Simulation summary

orthorhombic InPt2CdBa in F222, orthorhombic
functional: DFT (PBEsol)
remark: doubtful: the k-mesh, or the interpolation on it, may be too coarse
unit-cell parameter a: 6.247 angstrom
lattice constant b: 6.264 angstrom

trigonal RbCsTeF6 in P3, trigonal, -0.5% isotropic strain within the (0001) plane
functional: r2SCAN meta-GGA
unit-cell parameter a: 6.623 angstrom
unit-cell edge length c: 4.429 angstrom
density: 4.539 g/cc
average distance from each atom to its closest neighbor: 2.245 angstrom
shortest center-to-vertex distance in the Te coordination polyhedron: 1.975 angstrom
distance from tellurium to the furthest atom in its first coordination sphere: 2.155 angstrom

hexagonal ZrTe in P-6m2, hexagonal
functional: r2SCAN meta-GGA
unit-cell parameter a: 3.806 angstrom
unit-cell edge length c: 3.868 angstrom
density: 7.488 g/cc
average distance from each atom to its closest neighbor: 2.927 angstrom
shortest center-to-vertex distance in the Zr coordination polyhedron: 2.927 angstrom
distance from zirconium to the furthest atom in its first coordination sphere: 2.927 angstrom
measured: a = 3.763, c = 3.862 Å (diffraction)

trigonal AgMgCl3 in P-31m, trigonal
functional: r2SCAN meta-GGA
unit-cell parameter a: 6.623 angstrom
unit-cell edge length c: 6.102 angstrom
density: 3.418 g/cc
average distance from each atom to its closest neighbor: 2.500 angstrom
shortest center-to-vertex distance in the Cl coordination polyhedron: 2.494 angstrom
distance from chlorine to the furthest atom in its first coordination sphere: 2.521 angstrom

hexagonal AgCuNb in P63/mmc, hexagonal
functional: r2SCAN meta-GGA
unit-cell parameter a: 4.488 angstrom
unit-cell edge length c: 5.267 angstrom
density: 9.555 g/cc
average distance from each atom to its closest neighbor: 2.605 angstrom

Al4GeO8 in C2/m
functional: r2SCAN meta-GGA
unit-cell parameter a: 11.73 angstrom
lattice constant b: 2.911 angstrom
unit-cell edge length c: 9.145 angstrom
density: 3.989 g/cc
average distance from each atom to its closest neighbor: 1.793 angstrom
angle β between the conventional lattice vectors a and c: 124.6 °
measured: Al4GeO8 (phase not stated): density 3.63 g/cm³

PtBiTe in Pmn21
functional: r2SCAN meta-GGA
unit-cell parameter a: 4.251 angstrom
lattice constant b: 5.563 angstrom
unit-cell edge length c: 6.705 angstrom
density: 11.14 g/cc
average distance from each atom to its closest neighbor: 2.745 angstrom
shortest center-to-vertex distance in the Pt coordination polyhedron: 2.722 angstrom
measured: PtBiTe (maslovite, Pa-3): density 11.81 g/cm³

hexagonal Pt5W in P-62m, hexagonal
functional: r2SCAN meta-GGA
unit-cell parameter a: 4.815 angstrom
unit-cell edge length c: 4.561 angstrom
density: 21.02 g/cc
average distance from each atom to its closest neighbor: 2.753 angstrom
shortest center-to-vertex distance in the Pt coordination polyhedron: 2.730 angstrom
distance from platinum to the furthest atom in its first coordination sphere: 2.805 angstrom

cristobalite-type PNO in I212121, orthorhombic
functional: HSE06 hybrid DFT
unit-cell parameter a: 4.490 angstrom
lattice constant b: 4.826 angstrom
unit-cell edge length c: 7.014 angstrom
density: 2.665 g/cc
average distance from each atom to its closest neighbor: 1.565 angstrom

tetragonal Hf2Ba3O7 in I4/mmm, tetragonal
functional: HSE06 hybrid DFT
unit-cell parameter a: 4.173 angstrom
unit-cell edge length c: 21.76 angstrom
density: 7.719 g/cc
average distance from each atom to its closest neighbor: 2.250 angstrom

ScAl3N4 in Amm2, at 5 GPa
functional: r2SCAN meta-GGA
unit-cell parameter a: 3.146 angstrom
lattice constant b: 6.338 angstrom
unit-cell edge length c: 8.936 angstrom
density: 3.391 g/cc
average distance from each atom to its closest neighbor: 1.900 angstrom
shortest center-to-vertex distance in the Al coordination polyhedron: 1.856 angstrom

CoAsO4 in C2/m
functional: r2SCAN+D3(BJ)
unit-cell parameter a: 10.21 angstrom
lattice constant b: 2.824 angstrom
unit-cell edge length c: 4.839 angstrom
density: 5.321 g/cc
average distance from each atom to its closest neighbor: 1.849 angstrom
avg. distance from As to its 6 NNs: 1.862 angstrom

BaPdNiGa in R3m
functional: r2SCAN meta-GGA
unit-cell parameter a: 4.312 angstrom
unit-cell edge length c: 16.68 angstrom
density: 6.902 g/cc
average distance from each atom to its closest neighbor: 2.666 angstrom

AlB4N5 in Imm2, at 12 GPa
functional: r2SCAN meta-GGA
unit-cell parameter a: 2.626 angstrom
lattice constant b: 13.26 angstrom
unit-cell edge length c: 3.727 angstrom
density: 3.588 g/cc
average distance from each atom to its closest neighbor: 1.577 angstrom
shortest center-to-vertex distance in the Al coordination polyhedron: 1.768 angstrom

orthorhombic GeS2 in Fdd2, orthorhombic
functional: r2SCAN meta-GGA
unit-cell parameter a: 11.27 angstrom
lattice constant b: 22.70 angstrom
density: 2.722 g/cc
average distance from each atom to its closest neighbor: 2.226 angstrom
shortest center-to-vertex distance in the S coordination polyhedron: 2.224 angstrom
distance from sulfur to the furthest atom in its first coordination sphere: 2.230 angstrom
measured: a = 11.66, b = 22.34, c = 6.86 Å (diffraction, on the paper's own axes), density 3.01 g/cm³ (orthorhombic)

cubic In2NiPd in Fm-3m, cubic
functional: r2SCAN meta-GGA
unit-cell parameter a: 6.408 angstrom
density: 9.965 g/cc
average distance from each atom to its closest neighbor: 2.775 angstrom

orthorhombic Zn2CdCaS4 in Amm2, orthorhombic, +1.5% [100] uniaxial strain
functional: r2SCAN meta-GGA
unit-cell parameter a: 4.063 angstrom
lattice constant b: 7.980 angstrom
unit-cell edge length c: 11.67 angstrom
density: 3.611 g/cc
average distance from each atom to its closest neighbor: 2.420 angstrom
shortest center-to-vertex distance in the Zn coordination polyhedron: 2.333 angstrom

orthorhombic Pb2Sb2O4BrCl in Amm2, orthorhombic
functional: r2SCAN meta-GGA
unit-cell parameter a: 5.481 angstrom
lattice constant b: 5.667 angstrom
unit-cell edge length c: 12.62 angstrom
density: 7.095 g/cc
average distance from each atom to its closest neighbor: 2.407 angstrom
shortest center-to-vertex distance in the Cl coordination polyhedron: 3.166 angstrom

trigonal Al2Ta3Ti3C4 in P3m1, trigonal
functional: r2SCAN meta-GGA
unit-cell parameter a: 3.082 angstrom
unit-cell edge length c: 18.74 angstrom
density: 8.491 g/cc
average distance from each atom to its closest neighbor: 2.259 angstrom

monoclinic CdZnSSe in Cm, monoclinic, -1% isotropic strain within the (001) plane
functional: r2SCAN meta-GGA
unit-cell parameter a: 14.97 angstrom
lattice constant b: 4.008 angstrom
unit-cell edge length c: 7.124 angstrom
density: 5.045 g/cc
average distance from each atom to its closest neighbor: 2.417 angstrom
shortest center-to-vertex distance in the S coordination polyhedron: 2.318 angstrom

hexagonal Au2Ta in P6/mmm, hexagonal
functional: r2SCAN meta-GGA
unit-cell parameter a: 4.646 angstrom
unit-cell edge length c: 2.748 angstrom
density: 18.58 g/cc
average distance from each atom to its closest neighbor: 2.704 angstrom
avg. distance from Ta to its 14 NNs: 2.976 angstrom

tetragonal InSr2BaO in P4/mmm, tetragonal
functional: r2SCAN meta-GGA
unit-cell parameter a: 5.198 angstrom
unit-cell edge length c: 5.531 angstrom
density: 4.926 g/cc
average distance from each atom to its closest neighbor: 2.848 angstrom
avg. distance from Ba to its 2 NNs: 2.765 angstrom

rhombohedral Al4InPAs4 in R3m, rhombohedral, -1.5% [0001] uniaxial strain
functional: r2SCAN meta-GGA
unit-cell parameter a: 4.056 angstrom
unit-cell edge length c: 48.90 angstrom
density: 3.957 g/cc
average distance from each atom to its closest neighbor: 2.434 angstrom
shortest center-to-vertex distance in the P coordination polyhedron: 2.360 angstrom
distance from phosphorus to the furthest atom in its first coordination sphere: 2.441 angstrom

orthorhombic ZnCu2Au in Pmmm, orthorhombic
functional: r2SCAN meta-GGA
unit-cell parameter a: 2.801 angstrom
lattice constant b: 3.477 angstrom
unit-cell edge length c: 5.562 angstrom
density: 11.94 g/cc
average distance from each atom to its closest neighbor: 2.591 angstrom

A15 V3Ge
functional: DFT (PBEsol)
unit-cell parameter a: 4.705 angstrom
density: 7.188 g/cc
average distance from each atom to its closest neighbor: 2.422 angstrom
shortest center-to-vertex distance in the V coordination polyhedron: 2.353 angstrom
distance from vanadium to the furthest atom in its first coordination sphere: 2.881 angstrom
measured: a = 4.769 Å (beta-W type (A15), X-ray diffraction)

tetragonal GaZnPdRh in P4mm, tetragonal
functional: r2SCAN meta-GGA
unit-cell parameter a: 3.040 angstrom
unit-cell edge length c: 5.952 angstrom
density: 10.40 g/cc
average distance from each atom to its closest neighbor: 2.594 angstrom

Ca2LaTaO6 in R-3, at 10 GPa
functional: r2SCAN meta-GGA
unit-cell parameter a: 5.830 angstrom
unit-cell edge length c: 13.78 angstrom
density: 6.090 g/cc
average distance from each atom to its closest neighbor: 2.067 angstrom
shortest center-to-vertex distance in the Ca coordination polyhedron: 2.247 angstrom
distance from calcium to the furthest atom in its first coordination sphere: 2.518 angstrom

tetragonal MnCuYGe2 in I-4m2, tetragonal
functional: DFT (PBEsol)
unit-cell parameter a: 3.992 angstrom
unit-cell edge length c: 10.44 angstrom
density: 7.042 g/cc
average distance from each atom to its closest neighbor: 2.551 angstrom

trigonal In6N5As in P31m, trigonal
functional: r2SCAN meta-GGA
unit-cell parameter a: 6.349 angstrom
unit-cell edge length c: 5.930 angstrom
density: 6.690 g/cc
average distance from each atom to its closest neighbor: 2.199 angstrom

Cu2SnSiP4 in I-4
functional: r2SCAN meta-GGA
unit-cell parameter a: 5.380 angstrom
unit-cell edge length c: 10.67 angstrom
density: 4.276 g/cc
average distance from each atom to its closest neighbor: 2.293 angstrom

hexagonal Ti2GeN in P63/mmc, hexagonal
functional: r2SCAN meta-GGA
unit-cell parameter a: 3.024 angstrom
unit-cell edge length c: 12.88 angstrom
density: 5.939 g/cc
average distance from each atom to its closest neighbor: 2.245 angstrom

monoclinic BiScS2 in C2/c, monoclinic, -0.8% [010] uniaxial strain
functional: DFT (PBEsol)
unit-cell parameter a: 16.85 angstrom
lattice constant b: 3.607 angstrom
unit-cell edge length c: 6.317 angstrom
density: 5.546 g/cc
average distance from each atom to its closest neighbor: 2.585 angstrom
shortest center-to-vertex distance in the Bi coordination polyhedron: 2.756 angstrom